PBEsol run on Ga2AlAs2Sb (space group I-4m2), +1% biaxial strain in the (001) plane finished: calculated minimum direct energy gap = 0.226 eV
PBEsol run on orthorhombic Pb2HfTiO6 (space group No. 25) (remark: doubtful: it includes the strain energy of another functional's geometry) finished: formation energy from the elements = -2.44 eV per atom
Stillinger-Weber (force field) run on wurtzite ZnS, +1.6% [11-20] uniaxial strain (remark: without LO-TO splitting) finished: ω_max(Γ) = 472 cm-1; vs experiment: unstrained ZnS (F-43m): highest zone-centre phonon = 278 cm⁻¹ (at 16 K, by Raman scattering)
CHGNet 0.3.0 (machine-learned potential) run on trigonal NiZn5O6 (space group No. 156), (0001) biaxial strain, ε = +1% finished: cell volume per atom = 12.5 A^3/atom